| Compound | Symmetry | Case | experimental value | Method | Result |
|---|---|---|---|---|---|
| Mg6Cu16Si7-type Hf6Ni16Ge7 | - | Sn_{Ge} (site 2 of 2), 1/7 substitution | - | DFT (PBEsol) | cell parameter a 11.54 angstrom; average distance from the impurity site to the 8 nearest atoms 2.460 angstrom; relative change in mean atomic volume 1.971 % |
| GeBiSbTe4 | R3m, no. 160 | - | - | rev-vdW-DF2 | cell parameter a 4.314 angstrom; cell length c 41.56 angstrom; density 6.794 g/cm3; mean nearest-neighbour distance 3.011 angstrom; average spacing between neighboring layers 13.85 angstrom |
| L12 La3In | Pm-3m, no. 221 | - | a = 5.075 Å (ordered Cu3Au type) | DFT (PBE) | cell parameter a 5.078 angstrom; density 6.740 g/cm3; mean nearest-neighbour distance 3.591 angstrom; minimum nearest-neighbour distance 3.591 angstrom |
| Pb5Sn3Se8 | P2/m, no. 10 | - | - | DFT (PBEsol) | cell parameter a 8.546 angstrom; lattice parameter b 6.065 angstrom; cell length c 9.529 angstrom |
| H2Cd2O2BrCl | P3m1, no. 156 | Se_{Br}, 1/4 substitution | - | DFT (PBEsol) | cell parameter a 3.665 angstrom; cell length c 10.59 angstrom; average distance from the impurity site to the 6 nearest atoms 2.776 angstrom; relative change in mean atomic volume 0.073 % |
| HfTa2C3 | P-3m1, no. 164 | P_{C} (site 2 of 3), dopant: P, 5.56% | - | DFT (PBEsol) | cell parameter a 3.197 angstrom; cell length c 15.73 angstrom; average distance from the impurity site to the 6 nearest atoms 2.444 angstrom; relative change in mean atomic volume 2.460 % |
| ordered Ge0.25Si0.75 | R3m, no. 160 | - | - | DFT (PBE) | cell parameter a 3.911 angstrom; cell length c 19.16 angstrom |
| B2AlP2Sb | P3m1, no. 156 | - | - | DFT (PBE) | cell parameter a 3.611 angstrom; cell length c 9.025 angstrom |
| Zr2Ti2CN3 | R-3m, no. 166 | H_{N} (next to 3 Ti and 3 Zr), 1/12 substitution | - | DFT (r2SCAN) | cell parameter a 3.150 angstrom; cell length c 30.75 angstrom; average distance from the impurity site to the 6 nearest atoms 2.284 angstrom; relative change in mean atomic volume 0.008 % |
| MgAl2H8 | P-3m1 | - | a = 5.199, c = 5.858 Å (powder X-ray diffraction), density 1.1 g/cm³ | PBE+D3(BJ) | cell parameter a 5.179 angstrom; density 1.088 g/cm3; mean nearest-neighbour distance 1.638 angstrom; average spacing between neighboring layers 5.670 angstrom |
| ordered Cd0.2Zn0.8Te | R3m, no. 160 | - | - | DFT (PBEsol) | cell parameter a 4.345 angstrom; cell length c 53.49 angstrom; density 5.764 g/cm3; mean nearest-neighbour distance 2.643 angstrom; minimum nearest-neighbour distance 2.623 angstrom |
| GaAlO3 | Cm | Sn substituting for Ga (6-fold site), 25% Sn | - | DFT (PBEsol) | cell parameter a 12.32 angstrom; lattice parameter b 3.044 angstrom; cell length c 5.798 angstrom; average distance from the impurity site to the 6 nearest atoms 2.161 angstrom; relative change in mean atomic volume 6.171 % |